Computed values

When Y3ScO6 (P3m1, trigonal) is calculated with HSEsol, the theoretical band-gap energy is 5.36 eV. When ScCuSTe (Pmm2, orthorhombic) (-2% axial strain in the [001] direction) is calculated with r2SCAN meta-GGA, the lowest optical phonon frequency at Γ (imaginary shown as negative) is 68.19 cm^-1. We ran CHGNet 0.3.0 (machine-learned potential) on L10 NiFe (P4/mmm) (remark: without LO-TO splitting) and found that its highest phonon wavenumber at q = 0 (without LO–TO splitting) is 155 cm^-1. Experimentally, LaF3 (P-3c1) at ambient pressure has a volume of 13.69 Å³/atom (diffraction). We ran DFT-LDA on lanthanum fluoride (P-3m1, trigonal) (under 12 GPa pressure) and found that its cell volume per atom is 14.9 Å³/atom. When VReS3Te (P3m1, trigonal) is calculated with DFT-LDA, the magnetic moment is 0.07 Bohr magnetons per atom. When Ti2TaCo3 (Cm, monoclinic) is calculated with DFT (PBEsol), the cell volume per atom is 13.1 Å³/atom. We ran GLLB-SC on Ge3Si13 (Cm) (-1.6% biaxial strain in the (001) plane) and found that its theoretical minimum direct band gap is 1.300 eV. When BaSrPt10 (P6/mmm, hexagonal) ((0001) plane strained biaxially by +2%, remaining dimensions unchanged) is calculated with DFT (PBEsol), the density of states within about 0.4 eV of the Fermi energy is 0.803 states/eV per atom. When PdMoSe4 (P2/m, monoclinic) is calculated with r2SCAN+rVV10, the average nearest-neighbor distance at the 6-coordinate Pd site is 2.541 Å. When Sr2HgB2O6 (R-3m) (-2% biaxial strain in the (0001) plane) is calculated with DFT (PBEsol), the theoretical band-gap energy is 1.52 eV. When ZnO (P63mc) is measured, the highest zone-centre phonon is 551.7 cm⁻¹ (single crystal, 10 K, inelastic neutron scattering). When zinc oxide (F-43m, cubic) is calculated with DFT (PBEsol) (remark: without LO-TO splitting), the highest phonon wavenumber at q = 0 (without LO–TO splitting) is 386 cm^-1. Measurements on AlN (P63mc) find an electronic permittivity of 4.6 and a refractive index of 2.15 (wurtzite, 300 K, infrared). When wurtzite aluminum nitride is calculated with r2SCAN+D4, the lowest optical phonon frequency at Γ (imaginary shown as negative) is 249.8 cm^-1, the one-third of the trace of the high-frequency dielectric tensor is 4.188, the directionally averaged long-wavelength refractive index is 2.046 and the signed birefringence (nε − nω) is 0.049. We ran DFT (PBE) on BaPbZr2O6 (Amm2, orthorhombic) (under 6 GPa pressure) and found that its mh* (harmonic average over directions) is 1.616 m_e. Experimentally, SiC (P63mc) has a formation enthalpy of -66.6 kJ/mol (4H). We ran WC on 4H-silicon carbide (remark: doubtful: it includes the strain energy of another functional's geometry) and found that its E_form is -0.29 eV per atom. When CrSi2 (P6222) is measured, the bulk modulus is 172 GPa (single crystal). When chromium disilicide (I4/mmm, tetragonal) is calculated with r2SCAN meta-GGA, the incompressibility is 217 GPa. When TiAsCl (P3m1, trigonal) (-0.5% (0001) biaxial strain) is calculated with DFT-LDA, the lowest optical phonon frequency at Γ (imaginary shown as negative) is 154.9 cm^-1. When CsTlIF2 (Imm2, orthorhombic) is calculated with DFT (PBE) (remark: without LO-TO splitting), the highest phonon wavenumber at q = 0 (without LO–TO splitting) is 324 cm^-1. Experiment gives MoSe2 (P63/mmc) at ambient pressure a C11 of 191 GPa (single crystal, micro-Brillouin light scattering) and a C12 of 49 GPa (single crystal, micro-Brillouin light scattering). We ran GFN1-xTB (tight binding) on 2H-molybdenum diselenide (under 1 GPa pressure) (remark: doubtful: it relaxed to a cell whose proportions differ from the given one's by over 8%) and found that its GH is 24.17 GPa, its modulus of elasticity (Hill average) is 62.44 GPa, its c11 is 131.5 GPa, its c12 is 31.00 GPa and its c13 is 12.18 GPa. We ran TPSS on MgZnO2 (Cm, monoclinic) (Cm ordering, 50% unlike pairs) (remark: doubtful: it includes the strain energy of another functional's geometry) and found that its energy difference ΔE with respect to the Cm arrangement having 56% dissimilar-atom pairs is 0.348 meV atom⁻¹. Measurements on MgZn2O3 (alloy, P63mc) find a band gap of 3.99 eV (film, optical transmission). When MgZn2O3 (Cmc21, orthorhombic) is calculated with HSE06@PBE, the theoretical minimum direct band gap is 3.088 eV. We ran DFT (PBEsol) on a free-standing 2D crystal of Sn2GeSe6 and found that its CBM depth below vacuum is 5.49 eV. We ran LAK on Sc2WN2O2 (P-6m2) and found that its density of states within about 0.2 eV of the Fermi energy is 0.327 states/eV per atom. Measurements on AgGaTe2 (I-42d) find a formation enthalpy of -119.6 kJ/mol (298 K, EMF). When silver gallium telluride (R3m, rhombohedral) is calculated with PET-MAD-S 1.6 (machine-learned potential) (remark: doubtful: it includes the strain energy of another functional's geometry), the E_form is 0.02 eV per atom. When unstrained InGaO3 (β-Ga2O3 type, C2/m) is measured, the band gap is 3.3 eV (approximate). We ran DFT (PBEsol) on β-InGaO3 (-1.5% axial strain in the [010] direction) and found that its theoretical band-gap energy is 1.69 eV. When NaLaRu2O6 (P4/mmm, tetragonal) is calculated with DFT-LDA, the density of states within about 0.2 eV of the Fermi energy is 0.738 states/eV per atom and the largest single-site spin moment (m_max) is 0.000 μB. We ran DFT (PBE) on HfZr2SnO8 (P-4m2, tetragonal) and found that its lowest optical phonon frequency at Γ (imaginary shown as negative) is -58.56 cm^-1. When Ga4TeSeS2 (Fmm2, orthorhombic) (-1% axial strain in the [001] direction) is calculated with r2SCAN meta-GGA, the lattice parameter a is 6.258 Å, the lattice constant b is 10.95 Å, the c-axis length is 11.42 Å, the density is 4.665 g/cm^3, the average nearest-neighbor distance is 2.533 Å and the minimum first-shell distance around S is 2.305 Å. When InGa2N2Sb (Imm2, orthorhombic) (+2% (001) biaxial strain) is calculated with MACE-MPA-0 (machine-learned potential), the strain energy per atom is 4.087 meV atom⁻¹ and the mean in-plane normal stress in the tension-positive convention is 1.761 GPa. We ran HSE06@PBE on Li16TaNbP8O (R3) (remark: doubtful: the k-points may have missed a band edge, or a crossing of bands) and found that its theoretical band-gap energy is 2.49 eV. We ran DFT (PBEsol) on CuSbC2O6 (R-3, rhombohedral) (under 3 GPa pressure) (remark: doubtful) and found that its electron effective mass m* is 1.63 m_e. We ran DFT-LDA on ZnSc2S2Se2 (Cmm2) and found that its mh* (harmonic average over directions) is 1.138 m_e, its GH is 9.45 GPa, its modulus of elasticity (Hill average) is 26.12 GPa, its isotropic Poisson ratio (VRH) is 0.382 and its longitudinal sound speed in the polycrystalline material is 3.678 km/s. When Al3InP4 (P-43m, cubic) (+0.5% (001) biaxial strain) is calculated with DFT (PBE), the mh* (harmonic average over directions) is 0.348 m_e.